[DFT-HSE06] Zr6PS9Te2, sheet, far pair: ionization potential = 6.23 eV
[DFT-r2SCAN] KAuS3 (C2/c, monoclinic): volume = 27.2 Å³/atom
[DFT-r2SCAN] Zr6CN (P-31c, trigonal): density of states within about 0.4 eV of the Fermi level = 0.815 states/eV per atom
[TM] alpha-FeSi2, (001) slab, t_film = 15.3 Å: work function = 5.54 eV [experimental value: FeSi2 (Cmce): work function = 4.7 eV (film, ultraviolet photoelectron spectroscopy)]
[DFT-PBEsol] MoPt2SiGe2 (Pmc21), (010) surface, 9.3 Å film: work function = 4.35 eV
[optB88-vdW] SrPtCuAl5 (Imm2, orthorhombic), neutral antisite Al on the Pt sublattice, 32-atom cell, μi = μi(pure element) (remark: doubtful: it includes the strain energy of another functional's geometry): formation energy = 2.85 eV
[r2SCAN+SOC] Ti5MoBi2 (I4/mmm, tetragonal), Hf at the Ti position (14-fold site), 1 in every 20 substituted: density of states within about 0.4 eV of the Fermi level = 0.859 states/eV per atom
[DFT-PBEsol] Nb3S4 (P63/m, hexagonal), Ir at the Nb position, 1 in every 12 substituted: substitution energy = 3.23 eV
[SevenNet-0 (machine-learned potential)] Fe3RuAl12 (Amm2): formation energy = -0.39 eV/atom
[DFT-r2SCAN] MnNiSe2 (P-3m1, trigonal), (10-10) slab, t_film = 12.6 Å: mean distance to the nearest neighbour = 2.554 Å, distance between the film's outermost nuclei = 12.19 Å, shortest distance between two atoms = 2.478 Å
[DFT-r2SCAN] TiNi3Si4 (Pm, monoclinic), neutral interstitial Ti, 32-atom host supercell (remark: doubtful: a label or description may not fit the structure that was computed): largest shift of a host atom = 2.326 Å
[DFT-PBEsol] MgZr3Rh4 (R-3m, rhombohedral), (11-20) slab, t_film = 6.8 Å: work function = 4.14 eV
[vdW-DF-cx] NiFe (P4/nmm), (100) surface, 6.1 Å film: density of states within about 0.2 eV of the Fermi level = 1.126 states/eV per atom, spin polarisation near the Fermi level = -66.40 %, largest spin moment on one atom = 2.969 μB
[SevenNet-l3i5 (machine-learned potential)] Ca8Y (I4/mmm, tetragonal), neutral O interstitial, Ca-rich limit, 27-atom supercell: formation energy = -5.27 eV
[DFT-PBEsol] tetragonal ADA (H6AsNO4), Sn at the As position, 1 in every 4 substituted (remark: doubtful: it relaxed to a cell whose proportions differ from the given one's by over 8%): net spin moment of the cell = 1 μB, largest spin moment on one atom = 0.146 μB
[r2SCAN+SOC] SrRuIrGa2 (I-4m2), (100) surface, 12.7 Å film: work function = 3.94 eV
[DFT-r2SCAN] Ag2SO3 (P21/c), Sb substituting for S, 1 in 8: net spin moment of the cell = 1 μB, largest spin moment on one atom = 0.170 μB
[PET-OMat-S (machine-learned potential)] Sc3Cu4Si4 (C2/m), neutral Cu vacancy, 33-atom cell, from the pure elements: formation energy = 1.24 eV
[vdW-DF3-opt2] ordered Ta0.5Nb0.5Ni2Cu (Pmm2, orthorhombic) (remark: doubtful: it includes the strain energy of another functional's geometry): energy of mixing from NbNi2Cu and TaNi2Cu in the Pmmn structure = 0.109 meV/atom
[DFT-HSE06] CaN6 (Fddd, orthorhombic), Se at the N position (2-fold site), 1 in every 36 substituted: substitution energy = 3.81 eV
[PET-OMAD-S (machine-learned potential)] tetragonal Pt3Al (P4/mbm, tetragonal), Sc at the Pt position (site 3 of 3), 1 in every 24 substituted (remark: doubtful: a label or description may not fit the structure that was computed): substitution energy = -1.95 eV
[HISS] Pb3S2Te (C2/c, monoclinic): computed band gap = 1.10 eV
[HISS] VSe2 (R3m, rhombohedral), sheet, 1L nanosheet: magnetic moment = 0.33 μB/atom
[DFT-r2SCAN] Hf2InB2 (Cmmm, orthorhombic), (110) slab, t_film = 12.1 Å: work function = 3.68 eV